Q: What does r2SCAN+rVV10 give for AlGa2MgLiTe4 (space group P21/c)?
A: The E_form is -0.66 eV per atom.

Q: What does r2SCAN give for BeLiSb (space group F-43m)?
A: The elastic shear modulus is 55 GPa and the Young's modulus is 125 GPa.

Q: What does r2SCAN give for TaY4N5 (space group C2/m)?
A: The V/N is 13.5 Å³ per atom.

Task: estimate the r2SCAN+U result for CoRb2O4 (space group Pnma).
Answer: ρ 3.85 g/cm³

Q: What does HSE06 give for rock-salt CaTe (space group Fm-3m)?
A: The high-frequency relative permittivity is 5.75, the min. optical phonon freq. (Γ point) is 155 cm-1 and the ω_max(Γ) with LO–TO splitting is 219 cm-1.

Q: What does HSE06 give for YLuO2S (space group P3m1)?
A: The calculated VBM–CBM gap is 4.20 eV.

Q: What does r2SCAN+rVV10 give for pyrostilpnite (silver orthothioantimonite)?
A: The V/N is 21.4 Å³ per atom.
Experimentally, it has a volume of 21.49 Å³/atom (diffraction).

Task: estimate the BEEF-vdW result for Hf3MgS6 (space group C2/m) (compare: mixture).
Answer: formation energy calculated with the BEEF-vdW functional -1.520 eV per atom, BEEF-vdW ensemble spread in E_form 0.145 eV per atom, spread in the energy relative to the mixture of competing phases 3 meV per atom and ensemble probability of stability against decomposition into its competing phases 0.00 %

Task: estimate the r2SCAN result for the AlCuSi2As4 (011) surface (space group Pc) (remark: may be polar).
Answer: specific surface energy 0.73 J/m^2

Task: estimate the r2SCAN+rVV10 result for Bi5Pd2Ge3Sb5O30 (space group P312).
Answer: V/N 12.8 Å³ per atom

Q: What does r2SCAN give for Ag2KSbS4 (space group I-42m)?
A: The r2SCAN electronic dielectric constant is 5.89.

Task: estimate the PBEsol result for the (101) surface of KTlS (space group Pnma).
Answer: IP 3.40 eV

Task: estimate the r2SCAN+rVV10 result for CdGeSe3 (space group C2221).
Answer: magnetic moment 0.00 μ_B/atom

Q: What does r2SCAN give for Be2Ir2Ba (space group Fddd)?
A: The magnetic moment is 0.00 μ_B/atom.

Q: What does r2SCAN give for Heusler ScPd2Sn (space group Fm-3m)?
A: The ρ is 8.93 g/cm³, the formation energy ΔE_cp relative to the most competing phases is -37 meV per atom, the atomisation energy per atom is 4.74 eV per atom and the N(E_F) is 0.42 per eV per atom.

Q: What does r2SCAN, with independent particles give for Tc3O8 (space group Pmma) (gap: HSE06, wavelength: 365, period: 100, width: 30, height: 150)?
A: The Re(ñ) of the film at 365 nm is 2.62 and the extinction coefficient k of the film at 365 nm is 1.53.